First-principles data

crystal  space group  case  lab value  functional  remark  result
VSnO4  Pnc2  -  -  DFT (r2SCAN)  -  E_form -2.22 eV/atom
CuInSSe  Pmm2  -  -  DFT-PBEsol  -  E_form -0.45 eV/atom
LiMnF5  C2/c  -  -  DFT (r2SCAN)  -  maximum local spin moment 2.770 μ_B
Sr2MgMoO6  I4/m  -  band gap = 2.7 eV (powder, diffuse reflectance)  HSE06@PBE  -  theoretical minimum direct energy gap 4.095 eV
YLi2B2C  I4/mmm  -  -  DFT-PBEsol  -  electronic density of states near the Fermi level (within about 0.2 eV) 0.314 states/eV per atom; direction-averaged Drude plasma frequency 4.023 eV; in-plane Drude plasma frequency 4.546 eV; c-axis Drude plasma frequency 2.684 eV; orientation-averaged ρλ product 16.32 10⁻¹⁶ Ω m²; basal-plane ρλ 12.97 10⁻¹⁶ Ω m²
Zn2SSe  P-4m2  -1.5% equibiaxial strain in (110)  -  PET-OMat-S (machine-learned potential)  -  V/N 21.6 Å³/atom
NbSeTe  P-6m2  P-6m2-ordered, unlike-pair fraction 35%  -  DFT (LDA)  doubtful  electronic density of states near the Fermi level (within about 0.4 eV) 0.808 states/eV per atom
Ba2FeNbO6  P4/mmm  +3% equibiaxial strain in (001)  -  hybrid DFT (HSE06)  not the ground state  maximum local spin moment 4.238 μ_B
cubic CsSnBr3  Pm-3m  +2.4% biaxial strain in the (111) plane, other dimensions held  -  hybrid DFT (HSE06)  -  theoretical minimum direct energy gap 0.856 eV
rutile (TiO2)  -  -0.75% equibiaxial strain in (001)  -  Buckingham (force field)  -  strain energy Es 1.646 meV atom⁻¹; average of the two in-plane principal stresses (tension taken as positive) -3.505 GPa
MgZnO2  P4/mmm  -3% uniaxial strain along [100]  -  rigid-ion Morse (force field)  -  V/N 9.1 Å³/atom
BiTeI  -  sheet, +0.75% biaxial strain in its plane  -  DFT (LDA)  doubtful  ionization potential (IP) 5.77 eV
MnCoNi2B2  Fmm2  -  -  DFT-PBE  -  volumetric mass density 7.834 g/cc; nearest-neighbor distance averaged over all atoms 2.133 Å; a 4.201 Å; b 7.256 Å; c 7.034 Å; avg. NN distance at the Mn site (15 neighbors) 2.487 Å
HfSnS4  P2/m  -  -  DFT-PBE  -  theoretical energy band gap 0.00 eV
TaIrTe4  -  two-dimensional structure, in-plane εxx = εyy = +1%  -  DFT-PBEsol  -  ionization potential (IP) 4.45 eV
trigonal Te  P3_121  -  volume = 33.99 Å³/atom (diffraction)  MACE-MPA-0 (machine-learned potential)  doubtful: it relaxed to a cell whose proportions differ from the given one's by over 8%  V/N 32.6 Å³/atom
Sn2Zn2Se3Te  P4/mmm  -  -  PET-OMAD-S (machine-learned potential)  -  E_form -0.31 eV/atom
VSiC2  P3m1  -  -  PET-MAD-S 1.6 (machine-learned potential)  -  c44 91.80 GPa; VRH Poisson's ratio 0.271; polycrystalline longitudinal elastic wave velocity vl 9.661 km s⁻¹; polycrystalline shear wave velocity 5.414 km s⁻¹; Debye temperature (elastic) 809.5 K
MgZn2S2Se  P3m1  +3% biaxial strain in the (0001) plane, other dimensions held  -  WC  -  theoretical minimum direct energy gap 1.311 eV
cubic Laves phase LuAl2  -  -  -  DFT-PBE  -  V/N 19.4 Å³/atom
MnHgS2  P-4m2  -  -  DFT-PBE  not the ground state; without LO-TO splitting  ω_max(Γ) 273 1/cm
hexagonal FeTe  P63/mmc  -  FeTe (P4/nmm): ordered moment = 2.3 μB (for Fe, approximate)  DFT (LDA)  -  electronic density of states near the Fermi level (within about 0.2 eV) 0.845 states/eV per atom; Fermi velocity averaged over the Fermi surface 3.568 10⁵ m/s; spin polarization P close to the Fermi level -6.18 %; maximum local spin moment 1.400 μ_B
Pb4ZnS4Se  Cm  -  -  PET-OMat-S (machine-learned potential)  -  E_form -0.54 eV/atom
FeCo2Pd5  Pm  -  -  DFT (r2SCAN)  -  electronic density of states near the Fermi level (within about 0.2 eV) 0.718 states/eV per atom; spin polarization P close to the Fermi level -65.05 %; maximum local spin moment 3.268 μ_B
In3P2As  Imm2  -  -  DFT-PBEsol  -  polycrystalline shear wave velocity 2.447 km s⁻¹; Debye temperature (elastic) 273.3 K
GaAl7As4Sb4  Cm  +3% equibiaxial strain in (100)  -  optB88-vdW  -  reciprocal of the direction-averaged inverse hole effective mass 0.153 mₑ
GaAlP2  P-4m2  -  -  DFT (r2SCAN)  -  V/N 20.4 Å³/atom
CdSnGe2O4  Cm  -  -  DFT (LDA)  -  reciprocal of the direction-averaged inverse hole effective mass 1.169 mₑ
In2SbI  P6_3mc  +2% equibiaxial strain in (0001)  -  hybrid DFT (HSE06)  -  theoretical energy band gap 0.97 eV
ZrTiO4  Cmmm  +1.6% biaxial strain in the (100) plane, other dimensions held  -  rigid-ion Morse (force field)  -  wavenumber of the lowest-lying optical phonon at the Brillouin zone centre (negative if imaginary) 154.4 1/cm
zincblende GaSb  F-43m  -  shear modulus = 34.2 GPa (isotropic average of measured elastic constants), Young's modulus = 85 GPa (polycrystal, 298 K), C11 = 88.34 GPa (single crystal, 300 K), C12 = 40.3 GPa (cubic), C44 = 43.22 GPa (single crystal, 300 K), Poisson's ratio = 0.3 (sphalerite)  optB86b-vdW  -  isotropic shear modulus μ (Hill approximation) 28.77 GPa; Young's modulus (Voigt–Reuss–Hill average) 72.00 GPa; c11 75.11 GPa; c12 34.78 GPa; c44 36.52 GPa; VRH Poisson's ratio 0.251
Sr2PbZrO6  Fm-3m  -  -  DFT (r2SCAN)  -  volumetric mass density 6.439 g/cc; nearest-neighbor distance averaged over all atoms 2.248 Å; a 8.376 Å; avg. NN distance at the Zr site (6 neighbors) 2.062 Å